Calculated properties

Ge2 S5 Se1 Te1 in Cm, #8; rev-vdW-DF2; V/N 22.2 Å³/atom
MnFe$_2$Ni in P3m1, No. 156; DFT (PBEsol); V/N 10.1 Å³/atom
IrPd$_3$ in I4/mmm, No. 139; DFT (PBEsol); V/N 14.3 Å³/atom
Ti$_3$Ni$_3$GeSi$_2$ in P-62m, No. 189; DFT (r2SCAN); V/N 13.2 Å³/atom
Ca$_2$SCl$_2$ in R-3m, No. 166; vdW-DF2; V/N 26.9 Å³/atom
bismuth oxysulfide in Pnnm, No. 58; DFT (PBEsol); V/N 17.4 Å³/atom
VIr$_3$ in P6$_3$/mmc, No. 194; r2SCAN+SOC; V/N 13.8 Å³/atom; vs measured: VIr3 (Pm-3m): volume 13.85 Å³/atom (diffraction)
W6Mo in Fmmm; EAM (force field); V/N 15.8 Å³/atom
strontium peroxide in Immm, No. 71; SevenNet-0 (machine-learned potential); V/N 15.5 Å³/atom; vs measured: SrO2 (I4/mmm): volume 13.76 Å³/atom (diffraction)
V$_4$CoRu$_3$ in Im-3m, No. 229; HSEsol; V/N 12.8 Å³/atom
RbCrVCl$_6$ in P312, No. 149; DFT (r2SCAN); V/N 28.2 Å³/atom
La3Ag2Al4 in C2/m; DFT (r2SCAN); V/N 24.4 Å³/atom